DFT results

Zn₂Cd₄Se₂Te₃S (space group P1), (100) in-plane biaxial strain of +2%, no out-of-plane cell relaxation by r²SCAN (remark: without LO-TO splitting) -> highest Γ-point phonon frequency 259 cm⁻¹
NiAl2 (space group P-62m) by LAK -> E_form -0.40 eV/atom
SnGe₃C₂ (space group P3m1), (0001) in-plane biaxial strain of -1.6% by r²SCAN (remark: without LO-TO splitting) -> highest Γ-point phonon frequency 653 cm⁻¹
SnAuAs (space group P3m1) by HSE -> E_form 0.03 eV/atom
CdNiSnSe4 (space group I-4) by MACE-MPA-0 (machine-learned potential) (remark: not the ground state) -> isotropic shear modulus μ (Hill approximation) 12.31 GPa, VRH Young's modulus 31.54 GPa, single-crystal elastic constant C11 34.99 GPa, single-crystal elastic constant C12 21.33 GPa, single-crystal elastic constant C13 19.43 GPa, single-crystal elastic constant C33 28.22 GPa
AuNi3 (space group Pm-3m) by HISS -> average volume per atom 12.6 Å³/atom
B2 AlTi (space group Pm-3m) by PET-OMAD-S (machine-learned potential) -> E − E(P4/mmm) 101.7 meV/atom
Al₃PAs₂ (space group P3m1) by GFN1-xTB (tight binding) -> isotropic shear modulus μ (Hill approximation) 31.05 GPa, VRH Young's modulus 80.89 GPa, single-crystal elastic constant C11 117.8 GPa, single-crystal elastic constant C12 47.86 GPa, single-crystal elastic constant C13 39.34 GPa, single-crystal elastic constant C33 125.9 GPa
Al₅InSb₆ (space group C222) by PET-OMAD-S (machine-learned potential) -> isotropic shear modulus μ (Hill approximation) 27.88 GPa, VRH Young's modulus 70.63 GPa, polycrystalline Poisson's ratio ν (Hill average) 0.267, theoretical Vickers hardness (H_v, empirical model) 4.210 GPa, aggregate compressional wave velocity V_P 4.397 km/s, shear sound speed (polycrystalline) 2.480 km/s
K₃F₂Br (space group Immm), [100] axis strained by +4.5%, remaining dimensions unchanged by r²SCAN -> computed energy band gap 5.20 eV
Al₂CTe (space group P-4m2) by GGA-PBEsol (remark: without LO-TO splitting) -> highest Γ-point phonon frequency 653 cm⁻¹
Ti2BN (space group Cmcm), +0.75% shear strain between [100] and [010] by GGA-PBEsol -> lowest zone-center optical phonon frequency (negative if imaginary) 176.8 cm⁻¹
TiNb₂Mg₂ (space group I4/mmm), at the lattice parameters of Mg₂Hf₂Ti by MACE-MPA-0 (machine-learned potential) (remark: without LO-TO splitting) -> highest Γ-point phonon frequency 202 cm⁻¹
Se (space group I4/mmm) by r2SCAN+D3(BJ) -> average volume per atom 27.0 Å³/atom; vs expt.: Se (P21/c): volume 30.28 Å³/atom (diffraction)
Y₂MgGeN₄ (space group I-42m) by r²SCAN -> average volume per atom 15.0 Å³/atom
B₂PAs (space group P-4m2) by r2SCAN+D3(BJ)-ATM -> average volume per atom 12.5 Å³/atom
rock-salt SrSe (space group Fm-3m), (001) in-plane biaxial strain of -3.6% by GGA-PBEsol -> average volume per atom 27.9 Å³/atom; vs expt.: unstrained SrSe (Fm-3m): volume 30.23 Å³/atom (diffraction)
TaAlO₄ (space group F-43m) by GGA-PBEsol (remark: without LO-TO splitting) -> highest Γ-point phonon frequency 1045 cm⁻¹
ZnTiMg (space group P4/nmm) by LDA -> electronic density of states near the Fermi level (within about 0.2 eV) 0.667 states/eV per atom
AlGa₃P₄ (space group R3m), uniaxial strain ∥ [0001]: -2.4% by GGA-PBEsol -> unit-cell parameter a 3.869 Å, cell length c 36.81 Å, mass density 3.758 g/cc, mean nearest-neighbour (NN) spacing 2.330 Å, min. Al–1NN distance 2.334 Å, largest Al–ligand distance in the first coordination shell 2.352 Å
Sn₂Zn₄CdMg₅ (space group I4/mmm) by r²SCAN -> mass density 5.186 g/cc, mean nearest-neighbour (NN) spacing 2.889 Å, unit-cell parameter a 4.372 Å, cell length c 24.55 Å, average nearest-neighbor distance around Mg (CN = 8) 2.953 Å, average nearest-neighbor distance around Cd (CN = 8) 2.895 Å
AlGaCu₂S₄ (space group I-4) by LDA -> average volume per atom 17.8 Å³/atom
Li₂SrS₂ (space group P-3m1) by PBEsol on HSE06 bands + SOC -> one-third of the trace of the electron mobility tensor at 300 K 25.95 cm2/V·s, μ_e in the basal plane at 300 K 35.15 cm2/V·s, c-axis electron mobility μ_n (300 K) 7.563 cm2/V·s
Ga₃InAs₃Sb (space group Pm) by r²SCAN -> mass density 5.408 g/cc, mean nearest-neighbour (NN) spacing 2.505 Å, unit-cell parameter a 7.231 Å, unit cell dimension b 4.174 Å, cell length c 7.238 Å, angle between the a and c axes of the conventional cell 109.6 deg
TiTe (space group I4₁md) by r²SCAN -> lowest zone-center optical phonon frequency (negative if imaginary) 111.1 cm⁻¹
CdSn₂Pb₂Te₅ (space group P3m1) by GGA-PBEsol (remark: without LO-TO splitting) -> highest Γ-point phonon frequency 165 cm⁻¹
TiSi₃C₄ (space group R3m) by HSEsol -> computed energy band gap 1.75 eV
Zn₂CdS₃ (space group Imm2) by LDA -> average volume per atom 20.4 Å³/atom
AlLiCs₂Cl₆ (space group P-3m1) by GGA-PBEsol -> average volume per atom 26.4 Å³/atom
Sc2S3 (space group R-3c) by r²SCAN (remark: without LO-TO splitting) -> highest Γ-point phonon frequency 350 cm⁻¹
TiRuAl (space group P-62m) by GGA-PBEsol (remark: doubtful) -> room-temperature resistivity 175.7 micro-ohm cm
Fe2NiSi (space group F-43m) by r²SCAN -> computed energy band gap 0.00 eV